FePt2 (P63/mmc) was studied in DFT-LDA, where its net magnetic moment equals 1.29 μB per atom.
Measurements on undoped CrSbSe3 (Pnma) find a band gap of 0.7 eV (polycrystal, resistivity against temperature). Within HSE06 hybrid DFT, a titanium-on-chromium substitution (Ti_Cr) in CrSbSe₃ (Pnma, No. 62) (1 in 8) (remark: doubtful) is found to have a calculated widest gap near the Fermi level of 1.120 eV.
Within EAM (force field), Cu₂Ag₆Fe (Fmmm, No. 69) is found to have a volume of 15.7 Å³ per atom.
Fe2Mo (P63/mmc) was studied in GGA-PBEsol (remark: doubtful), where its volume equals 11.7 Å³ per atom.
Within LAK, the (001) face of WMg₃O₆ (P2₁/c, No. 14) (11.3 Å film) is found to have an electron affinity of 2.41 eV.
Within r2SCAN meta-GGA, Cu₄Au₃ (Fmmm, No. 69) is found to have a calculated band gap of 0.00 eV.
The (110) face of InRh₃Mg₂ (P4/mmm, No. 123) (4.4 Å film) was studied in r2SCAN meta-GGA, where its density of states within about 0.2 eV of the Fermi level equals 1.187 states/eV per atom.
Cu2Al4AsPSe4 (C222) was studied in GGA-PBEsol (remark: doubtful: it relaxed to a cell whose proportions differ from the given one's by over 8%), where its volume equals 21.5 Å³ per atom.